DFT results

formula  symmetry  case  method  remark  result  experiment
ScIn$_{2}$Al  P4/mmm  -  rVV10  doubtful  mean Fermi velocity 5.550 10⁵ m/s  -
ordered Ca$_{4}$Sn$_{0.5}$Ge$_{0.5}$P  I4/mmm  -  HSE06  -  formation energy -0.8 eV per atom  -
Al5P4As  I-4m2  -  r2SCAN  doubtful  electron effective mass 0.34 electron masses  -
MgMoRh$_{2}$  P4/mmm  -  PET-OMAD-S (machine-learned potential)  -  lowest optical phonon at the zone centre (negative if imaginary) 137.2 cm⁻¹  -
Al$_{5}$N$_{2}$P$_{2}$As  R3m  -3% uniaxial strain along [1-100]  HSE03  -  density of states within about 0.2 eV of the Fermi level 0.030 states/eV per atom; energy relative to the unstrained cell 6.311 meV/atom; uniaxial stress, positive in tension -4.167 GPa  -
Na2HgSe2  I4/mmm  -  PET-OMAD-S (machine-learned potential)  -  volume 29 Å³ per atom  -
A15 Nb$_{3}$Ga  -  -  mBEEF  -  volume 17 Å³ per atom  volume 17.21 Å³/atom (diffraction)
Ba$_{2}$SnS$_{4}$  Ama2  -  HSE06  -  calculated band gap 3.6 eV  -
tin(IV) sulfide  R$\bar{3}$m  +0.8% biaxial strain in the (0001) plane  r²SCAN+D3(BJ)  -  lowest optical phonon at the zone centre (negative if imaginary) 23.43 cm⁻¹  -
Sc$_{2}$Zr$_{2}$O$_{7}$  Fd$\bar{3}$m  -  optB88-vdW  doubtful: it includes the strain energy of another functional's geometry  formation energy -3.4 eV per atom  -
SnAs4Se7  P-3m1  -  r²SCAN+rVV10  -  density 5.700 g/cm³; mean distance to the nearest neighbour 2.701 Å; lattice constant a 3.837 Å; lattice constant c 22.19 Å; mean distance from the As site to its 6 nearest neighbours 2.724 Å  -
Gd2Si2O7  C2/m  +1.5% biaxial strain in the (100) plane, other dimensions held  r²SCAN+SOC  -  magnetic moment 1.3 μB per atom  -
SrIr2As2  I4/mmm  -  vdW-DF3-opt2  -  formation energy -0.6 eV per atom  -
ordered Cd$_{0.75}$Hg$_{0.25}$S$_{0.75}$Te$_{0.25}$  Pmm2  -  PET-MAD-S 1.6 (machine-learned potential)  without LO-TO splitting  highest zone-center phonon 269 cm⁻¹  -
TiGaO3  R-3  -  PBEsol  -  density of states within about 0.2 eV of the Fermi level 0.413 states/eV per atom; spin polarisation near the Fermi level 78.79 %; largest spin moment on one atom 0.678 μB  -
KLiO  Cmce  -  PBEsol  without LO-TO splitting  highest zone-center phonon 673 cm⁻¹  -